Computed values

CdHgSSe in R3m, rhombohedral, under uniaxial strain of -0.5% in the [0001] direction by GGA-PBEsol => lowest zone-center optical phonon frequency (negative if imaginary) 28.04 cm⁻¹
In2GaAlO6 in R3 by SevenNet-0 (machine-learned potential) => Voigt–Reuss–Hill shear modulus 69.16 GPa, Young's modulus E in the Hill approximation 183.1 GPa, C11 293.9 GPa, C12 142.0 GPa, C13 109.5 GPa, C33 258.9 GPa
rhombohedral Ba2BiTaO6, -1% (0001) biaxial strain by GW (G0W0 from PBE) => theoretical direct band gap 3.567 eV [observed: Ba2BiTaO6 (R-3): band gap 3.2 eV (film, 40 nm, optical absorption)]
SnSi3O8 in Immm, orthorhombic, -3% (010) biaxial strain by r2SCAN+D3(BJ)-ATM => strain energy per atom 36.99 meV atom⁻¹, average in-plane stress (tensile positive) -23.80 GPa
NiP2O6 in P-31m, trigonal by GGA-PBE (remark: not the ground state) => maximum site-projected spin moment 1.668 μ_B
Y2Sc2InN5 in R3m, rhombohedral by GGA-PBE => electron effective mass m* 0.34 m_e
AuBe5-type ZrNi5, +1.2% (111) biaxial strain by SevenNet-l3i5 (machine-learned potential) => mean atomic volume 13 Å³/atom
cubic RbCdF3 in Pm-3m, cubic, [001]–[110] shear strain: +2.25% by GW (G0W0 from PBE) => theoretical direct band gap 7.741 eV
Hf2ZrO6 in Immm, orthorhombic, pressurized to 6 GPa by r²SCAN => distance from O to its farthest first-shell neighbor 2.186 angstrom, ΔV/V -2.095 %
HfNbCN in P4/mmm, tetragonal, +1% (001) biaxial strain by GGA-PBE => DOS within ~0.2 eV of E_F 0.368 states/eV per atom, mean magnitude of the group velocity on the Fermi surface 7.712 10⁵ m/s, strain energy per atom 4.445 meV atom⁻¹, average in-plane stress (tensile positive) 6.429 GPa
In3GaTeSe3 in P3m1, trigonal, under uniaxial strain of +1% in the [11-20] direction by PBE0 => theoretical direct band gap 1.572 eV
MgLi3 in P6_3/mmc, hexagonal by PBE+D3(BJ) => mean atomic volume 19 Å³/atom